{"compound": "ordered ZnS0.6Se0.4", "space_group": "R3m, No. 160", "method": "PET-MAD-S 1.6 (machine-learned potential)", "atomic volume [Å^3/atom]": 20.8}
{"compound": "Cd5ZnP2BiAs", "space_group": "Amm2, No. 38", "method": "PET-OMat-S (machine-learned potential)", "atomic volume [Å^3/atom]": 26.7}
{"compound": "Nb", "space_group": "Im-3m, No. 229", "method": "PBEsol", "atomic volume [Å^3/atom]": 17.4, "expt.": "volume = 17.98 Å³/atom (diffraction)"}
{"compound": "Cd2MgZnSn4O12", "space_group": "R3, No. 146", "method": "PBE+D3(BJ)", "atomic volume [Å^3/atom]": 12.6}
{"compound": "NaLiS3", "space_group": "Cmc21, No. 36", "method": "PBEsol", "atomic volume [Å^3/atom]": 19.6}
{"compound": "α-quartz GeO2", "space_group": "P3221", "method": "rigid-ion Morse (force field)", "atomic volume [Å^3/atom]": 16.6, "expt.": "volume = 13.54 Å³/atom (298 K, diffraction)"}
{"compound": "GaLuO3", "space_group": "R3c, No. 161", "method": "MACE-MPA-0 (machine-learned potential)", "atomic volume [Å^3/atom]": 11.6}
{"compound": "zinc-blende InSb", "space_group": "F-43m, No. 216", "method": "PET-OMAD-S (machine-learned potential)", "atomic volume [Å^3/atom]": 34.6, "expt.": "volume = 33.98 Å³/atom (diffraction)"}
{"compound": "GaAlO3", "space_group": "R3c, No. 161", "method": "MACE-MPA-0 (machine-learned potential)", "atomic volume [Å^3/atom]": 9.3}
{"compound": "Cd2InGa3S8", "space_group": "C2, No. 5", "method": "r2SCAN", "atomic volume [Å^3/atom]": 23.8}
{"compound": "wurtzite InN", "method": "PBE", "atomic volume [Å^3/atom]": 16.0, "expt.": "volume = 15.39 Å³/atom (diffraction)"}
{"compound": "B2 MgLi", "space_group": "Pm-3m, No. 221", "method": "PET-OMat-S (machine-learned potential)", "atomic volume [Å^3/atom]": 20.1}